We ran MACE-MPA-0 (machine-learned potential) on intermetallic NbMoCo4 in F-43m and found that its volume per atom is 12.4 Å^3/atom.
We ran PET-MAD-S 1.6+D3(BJ) (machine-learned potential) on InGaAl2Se6 in Cm (+2.4% biaxial strain in the (001) plane) and found that its volume per atom is 28.2 Å^3/atom.
We ran PET-OMat-S (machine-learned potential) on TlInAsBr in Fmmm (+1% equibiaxial strain in (100)) and found that its volume per atom is 31.4 Å^3/atom.
We ran PBE+D3(BJ) on AlB5As6 in Amm2 and found that its volume per atom is 18.8 Å^3/atom.
When HfTiMo2Si8 (hafnium titanium molybdenum silicide) in Pm (-0.8% equibiaxial strain in (100)) is calculated with DFT-PBEsol, the volume per atom is 14.3 Å^3/atom.
We ran SevenNet-0 (machine-learned potential) on Ni4SiGe3 in Pm (ε_[100] = +1%, uniaxial) and found that its volume per atom is 13.3 Å^3/atom.
When ThCr2Si2-type Ba122 (-2.25% equibiaxial strain in (110)) is calculated with DFT-PBE (remark: doubtful), the volume per atom is 19.3 Å^3/atom. When unstrained BaFe2As2 (I4/mmm) is measured, the volume is 20.43 Å³/atom (293 K, diffraction).
When intermetallic MoZn3 in Pm-3m is calculated with SevenNet-l3i5 (machine-learned potential), the volume per atom is 14.7 Å^3/atom.
We ran MACE-MPA-0 (machine-learned potential) on Hf2CN in R-3m (+0.5% equibiaxial strain in (0001)) and found that its volume per atom is 12.2 Å^3/atom.
We ran vdW-DF-cx on face-centered cubic iridium and found that its volume per atom is 14.2 Å^3/atom. In experiments on it, the volume is 14.15 Å³/atom (diffraction).
We ran PET-OMat-S (machine-learned potential) on Mg2Zn2TeSe3 in Fmm2 and found that its volume per atom is 26.8 Å^3/atom.
When hexagonal Mg2Ni in P6222 (-0.5% equibiaxial strain in (11-20)) is calculated with EAM (force field) (remark: doubtful: it relaxed to a cell whose proportions differ from the given one's by over 8%), the volume per atom is 19.1 Å^3/atom. In experiments on unstrained Mg2Ni (P6222), the volume is 17.17 Å³/atom (diffraction).
When AuVO2 (gold vanadium oxide) in R-3m (ε_[0001] = +2.25%, uniaxial) is calculated with PBE+D3(BJ), the volume per atom is 13.6 Å^3/atom.
We ran DFT-PBE on FeB-type TiSi in Pnma (+3% uniaxial strain along [001]) and found that its volume per atom is 15.2 Å^3/atom.
When NiMn in P-6m2 is calculated with SevenNet-0 (machine-learned potential) (remark: not the ground state), the volume per atom is 11.0 Å^3/atom. Experimentally, NiMn (P4/mmm) has a volume of 11.89 Å³/atom (diffraction).
When Cs2FeAs2O7 in Cc is calculated with PBE+U, the volume per atom is 22.2 Å^3/atom.
When yttrium niobate (YNbO4) in P-4m2 is calculated with DFT-PBE, the volume per atom is 11.6 Å^3/atom. Measurements on YNbO4 (C2/c) find a volume of 12.36 Å³/atom (diffraction).
We ran DFT-PBEsol on intermetallic NiCu in Cmmm and found that its volume per atom is 10.8 Å^3/atom.
When Co3Ni2Si10 (cobalt nickel silicide) in Immm (+1% equibiaxial strain in (001)) is calculated with DFT-PBEsol, the volume per atom is 12.8 Å^3/atom.
We ran DFT (LDA) on GaSi3 (gallium silicide) in Fm-3m and found that its volume per atom is 15.0 Å^3/atom.
When monoclinic Cu2GeS3 in Cc is calculated with PBEsol+D3(BJ), the volume per atom is 17.7 Å^3/atom.
We ran RPBE on LaYTi2S6 (lanthanum yttrium titanium sulfide) in Fm-3m and found that its volume per atom is 21.3 Å^3/atom.
When Sn5Si7 in P3m1 (-0.8% biaxial strain in the (10-10) plane) is calculated with DFT-PBE, the volume per atom is 26.3 Å^3/atom.
We ran DFT (LDA) on tin monoxide (SnO) in Pmn21 (remark: doubtful: it relaxed to a cell whose proportions differ from the given one's by over 8%) and found that its volume per atom is 16.9 Å^3/atom. Experiment gives SnO (P4/nmm) a volume of 18.13 Å³/atom (296 K, diffraction).
When CdZnSe2 (cadmium zinc selenide) in P3m1 (at 4 gigapascals) is calculated with PW91, the volume per atom is 25.1 Å^3/atom.
When Ba4Ti3O10 (barium titanium oxide) in Cmce (ε_[010] = -1.5%, uniaxial) is calculated with DFT-PBEsol, the volume per atom is 13.5 Å^3/atom.
When CuN2 (copper nitride) in Cmcm (at 20 gigapascals) is calculated with DFT (LDA), the volume per atom is 7.9 Å^3/atom.
When intermetallic MoRu3 in P63/mmc (+3% equibiaxial strain in (0001)) is calculated with SevenNet-l3i5 (machine-learned potential), the volume per atom is 14.8 Å^3/atom.
When HgMg2S3 (mercury magnesium sulfide) in P63mc is calculated with MACE-MPA-0 (machine-learned potential), the volume per atom is 24.5 Å^3/atom.
When cadmoselite (cadmium selenide) is calculated with PBE+D3(BJ), the volume per atom is 29.0 Å^3/atom. Experiment gives CdSe (P63mc) a volume of 28.05 Å³/atom (diffraction).
We ran EAM (force field) on intermetallic FePdNi2 in P4/mmm and found that its volume per atom is 12.3 Å^3/atom.
We ran DFT-PBE on ScFe2Si3 (scandium iron silicide) in I4/mmm and found that its volume per atom is 14.5 Å^3/atom.